{"formula": "hexagonal MgSc2C2", "sg": "P-6m2", "case": "biaxially strained by -0.5% in the (0001) plane", "xc": "AM05", "lowest q = 0 optical phonon frequency ν_opt (minus sign if imaginary) [cm-1]": 109.6}
{"formula": "hexagonal Ni4AlAs3", "sg": "P-6m2", "case": "uniaxial strain ε = -1% along [0001]", "xc": "GGA-PBEsol", "mean atomic volume [A^3/atom]": 13.7}
{"formula": "orthorhombic WMo", "sg": "Cmme", "case": "+2% (010) biaxial strain, out-of-plane dimension fixed", "xc": "GGA-PBE", "remark": "without LO-TO splitting", "highest optical phonon frequency at Γ [cm-1]": 223}
{"formula": "zinc-blende cadmium telluride", "sg": "F-43m", "case": "uniaxial strain ε = +0.5% along [001]", "xc": "HSE", "calculated minimum direct band gap [eV]": 1.156, "lab value": "unstrained CdTe (F-43m): band gap = 1.44 eV"}
{"formula": "tetragonal Ba2ZrSnO6", "sg": "P4/mmm", "case": "uniaxial strain ε = +1.5% along [001]", "xc": "GGA-PBEsol", "avg. transverse strain εT [%]": -0.324}
{"formula": "tetragonal BaCaVO4", "sg": "I4mm", "case": "in the SrCaVO4 lattice", "xc": "LDA", "net spin moment [Bohr magnetons per atom]": 0.11}
{"formula": "rhombohedral Zr4VC5", "sg": "R-3m", "case": "+1.5% (0001) biaxial strain, out-of-plane dimension fixed", "xc": "GGA-PBEsol", "DOS within ~0.2 eV of EF [states/eV per atom]": 0.325, "E_strained − E_unstrained [meV per atom]": 9.525, "half-trace of the in-plane stress tensor (compression negative) [GPa]": 8.401}
{"formula": "orthorhombic Mo2Se3Te", "sg": "Imm2", "case": "+3% (010) biaxial strain, out-of-plane dimension fixed", "xc": "LDA", "remark": "doubtful: the gap is so narrow that the bands may be inverted", "conduction-band effective mass [mₑ]": 0.66}
{"formula": "tetragonal Pb3Ti2O7", "sg": "I4/mmm", "xc": "MACE-MPA-0 (machine-learned potential)", "mean atomic volume [A^3/atom]": 13.7}
{"formula": "full-Heusler TiCo2Sn", "case": "at p = 3 GPa", "xc": "LAK", "remark": "doubtful", "DOS within ~0.2 eV of EF [states/eV per atom]": 0.185}
{"formula": "orthorhombic GeSb2Se2Te2", "sg": "Imm2", "xc": "RPBE", "remark": "doubtful: it includes the strain energy of another functional's geometry", "ΔEf [eV per atom]": -0.07}
{"formula": "tetragonal SrBaTi2O6", "sg": "P4/mmm", "case": "biaxially strained by +2% in the (001) plane", "xc": "rigid-ion Morse (force field)", "E_strained − E_unstrained [meV per atom]": 6.795, "half-trace of the in-plane stress tensor (compression negative) [GPa]": 4.234}
{"formula": "cubic B4PN3", "sg": "P-43m", "xc": "PET-OMAD-S (machine-learned potential)", "empirically estimated Vickers hardness [GPa]": 36.02, "vL (polycrystal) [km s⁻¹]": 13.47, "polycrystalline shear wave velocity [km s⁻¹]": 8.505, "θD from the mean sound velocity [K]": 1435}
{"formula": "MgZrO3", "sg": "Cm", "case": "-1.2% biaxial strain in the (001) plane", "xc": "CHGNet 0.3.0 (machine-learned potential)", "mean atomic volume [A^3/atom]": 12.4}
{"formula": "monoclinic Si3Ge5", "sg": "Pm", "case": "biaxially strained by -1% in the (010) plane", "xc": "AM05", "calculated band gap [eV]": 0.30}
{"formula": "monoclinic IrPt3Si4", "sg": "Pm", "xc": "SevenNet-l3i5 (machine-learned potential)", "remark": "without LO-TO splitting", "highest optical phonon frequency at Γ [cm-1]": 383}